First-principles data

[MACE-MPA-0 (machine-learned potential)] molybdenum titanium niobium nitride Mo2TiNbN4 (Pmmm, no. 47): E_form = -0.76 eV per atom
[LDA] tungsten zirconium titanium nitride W2ZrTiN4 (Cmmm, no. 65), at a pressure of 2 GPa: N(E) within ~0.2 eV of E_F = 0.490 states/eV per atom
[r²SCAN] Pb2Fe3O5 (P2/m): magnetic moment = 0.00 μB/atom
[PBE] C15 YIr2 (Fd-3m): average volume per atom = 18.1 Å3/atom [measured: volume = 17.58 Å³/atom (diffraction)]
[HSE06@PBE] GaAl3N4 (C2/m): calculated E_g = 4.01 eV [measured: GaAl3N4 (alloy, P63mc): band gap = 5.2 eV (film, doped, 295 K, photoluminescence)]
[PBE+D4] Ga2SeS (P3m1, no. 156), ordering with P3m1 symmetry, 33% of pairs unlike (remark: doubtful: it includes the strain energy of another functional's geometry): E_rel (reference: P-6m2 ordering, 33% unlike pairs) = 0.029 meV atom⁻¹
[PBEsol] rock-salt YS: average volume per atom = 20.3 Å3/atom [measured: volume = 20.65 Å³/atom (diffraction)]
[r²SCAN+D3(BJ)] W4S5Se3 (Pm, no. 6), +3% (001) biaxial strain: lattice parameter a = 5.734 angstrom, cell parameter along the b axis = 3.314 angstrom, unit-cell parameter c = 12.57 angstrom, theoretical density = 7.876 g/cm^3, average nearest-neighbor distance = 2.455 angstrom, shortest Se–neighbor distance in the first coordination shell = 2.542 angstrom
[r²SCAN] Ta3Ge4Si2 (C222): average volume per atom = 15.5 Å3/atom
[PBEsol] Si11GeN16 (P1, no. 1), -2% strain applied along the [001] axis: strain energy = 4.441 meV atom⁻¹, uniaxial stress (+ tensile, − compressive) = -6.501 GPa
[PBE+D3(BJ)] HfZrS3Se (P3m1, no. 156): K_0 = 39 GPa
[MACE-MPA-0 (machine-learned potential)] Mg2CdZnO4 (Pm): average volume per atom = 13.3 Å3/atom
[GW (G0W0 from PBE)] HfSiC2 (R3m, no. 160): calculated E_g = 1.69 eV
[PET-OMAD-S (machine-learned potential)] niobium arsenide NbAs (I41md, no. 109): C44 = 75.82 GPa, isotropic Poisson ratio (VRH) = 0.291, polycrystalline longitudinal sound velocity = 5.612 km/s, transverse wave speed c_T in a polycrystalline solid = 3.045 km/s, elastic Debye temperature θ_D = 391.9 K [measured: Debye temperature = 450 K (Weyl semimetal phase, single crystal, calorimetric, thermal relaxation calorimetry)]
[MACE-MPA-0 (machine-learned potential)] Co8CN (Fm-3m, no. 225) (remark: without LO-TO splitting): highest-frequency Γ mode without LO–TO splitting = 590 cm-1
[r²SCAN] Al3NAs2 (P3m1, no. 156): E_form = -0.56 eV per atom
[LDA (VWN)] lithium copper sulfide LiCuS (P63/mmc, no. 194), +2% (0001) biaxial strain: electron effective mass m* = 0.13 m_0
[PBE] CaF2 (Fm-3m): calculated E_g = 7.18 eV [measured: band gap = 12.1 eV (bulk)]
[HSE06@PBE] magnesium cadmium zinc telluride MgCd2ZnTe4 (Cm, no. 8), uniaxially strained by +1% along [001], zero transverse strain: calculated minimum direct band gap = 1.687 eV
[MS2] otavite (CdCO3) (R-3c), +1.5% biaxial strain in the (0001) plane: electron effective mass m* = 0.54 m_0
[WC] ZrSSe, sheet: calculated minimum direct band gap = 1.109 eV
[HSE06+D3(BJ)] ScAsSe2Te, sheet, on the lattice of ScSbSe2Te: calculated minimum direct band gap = 0.593 eV
[SevenNet-0 (machine-learned potential)] CuCoAl2 (Fm-3m): lowest optical-branch frequency at the BZ center (negative for an imaginary mode) = 102.0 cm-1
[LDA] TlAlTe2 (I4/mcm): E_form = -0.40 eV per atom
[LDA (VWN)] NbS2 (P63/mmc): N(E) within ~0.2 eV of E_F = 0.853 states/eV per atom
[r²SCAN] NaSr2AsCl2 (P-6m2, no. 187): E_form = -1.85 eV per atom
[PBEsol] tungsten silicide WSi2 (P6/mmm, no. 191): E_form = 0.24 eV per atom [measured: WSi2 (I4/mmm): formation enthalpy = -22.2 kcal/mol (298 K)]
[rSCAN] α-NiS, +2% equibiaxial strain in (0001), other strain components zero: calculated E_g = 0.00 eV [measured: unstrained NiS (hexagonal NiAs-type, low-temperature phase, P63/mmc): band gap = 0.15 eV (single crystal, optical reflectivity)]
[PBEsol] yttrium scandium nitride YSc2N3 (C2/c, no. 15): E_form = -1.97 eV per atom
[LDA] rhenium molybdenum selenide ReMoSe4 (P21/m, no. 11): N(E) within ~0.4 eV of E_F = 0.340 states/eV per atom
[PBEsol] Ti-Nb-Ni-Al compound TiNbNi3Al3 (R3m, no. 160): average volume per atom = 13.5 Å3/atom
[PBE] GaAlNP (P3m1, no. 156): average volume per atom = 15.5 Å3/atom